| formula | space group | method | volume [Å³/atom] | experiment |
|---|---|---|---|---|
| CoNi9Zn2 | #123 | DFT-r2SCAN | 10.9 | - |
| Rb2SnTeS2 | #12 | r2SCAN+rVV10 | 35.4 | - |
| Ca2Pd4P3 | #119 | DFT-r2SCAN | 17.9 | - |
| La8AsP3Te4 | R-3m | r2SCAN+rVV10 | 30.8 | - |
| C11H15N3O2 | #15 | r2SCAN+rVV10 | 8.4 | - |
| skutterudite SrOs4Sb12 | - | DFT-r2SCAN | 24.3 | - |
| Li10B14O25Br2 | #196 | DFT-r2SCAN | 8.8 | - |
| ordered Ni3Ge0.5Si0.5 | #123 | DFT-r2SCAN | 10.7 | - |
| MgZrNi2 | #123 | DFT-r2SCAN | 15.5 | - |
| Ca6Au5Sn | #71 | DFT-r2SCAN | 24.3 | - |
| Y2RhSn2 | #12 | DFT-r2SCAN | 24.1 | - |
| AmB2O4Cl | #2 | DFT-r2SCAN | 12.9 | - |
| Mn2NbGa | #123 | DFT-r2SCAN | 14.8 | - |
| Ba3Au4Zn2 | C2/m | DFT-r2SCAN | 28.1 | - |
| LaMg2Si2 | P4/mmm | DFT-r2SCAN | 21.7 | - |
| KSm(SO4)2 | #2 | DFT-r2SCAN | 13.6 | - |
| U2PuO6 | #71 | r2SCAN+U | 13.5 | - |
| FrEuI3 | #63 | r2SCAN+rVV10 | 46.4 | - |
| ordered ScAuGe0.5Si0.5 | #6 | DFT-r2SCAN | 19.8 | - |
| huntite-type yttrium ferroborate | #155 | r2SCAN+U | 10.0 | - |
| Ba2YbWO6 | P-1 | r2SCAN+U | 14.7 | - |
| LaRuAl5 | #123 | DFT-r2SCAN | 19.5 | - |
| BaMg3Au | #221 | DFT-r2SCAN | 28.7 | - |
| Sr3TeO6 (tristrontium tellurate) | #148 | DFT-r2SCAN | 15.0 | Sr3TeO6 (P-1): volume 14.36 Å³/atom (296 K, diffraction) |
| CaAg2Ga6 | #71 | DFT-r2SCAN | 19.9 | - |
| FePt5 | #38 | DFT-r2SCAN | 15.0 | - |
| Cr2FeC2 | #63 | DFT-r2SCAN | 9.0 | - |
| AgZnAl6 | #38 | DFT-r2SCAN | 16.0 | - |
| La4IrTe2S | P2/m | r2SCAN+rVV10 | 30.1 | - |
| Sc4CoAl3 | #123 | DFT-r2SCAN | 18.4 | - |
| Ca2MgPt3Ga4 | P-4m2 | DFT-r2SCAN | 19.2 | - |
| Ti2Mn2Ir2GaSi | #115 | DFT-r2SCAN | 13.2 | - |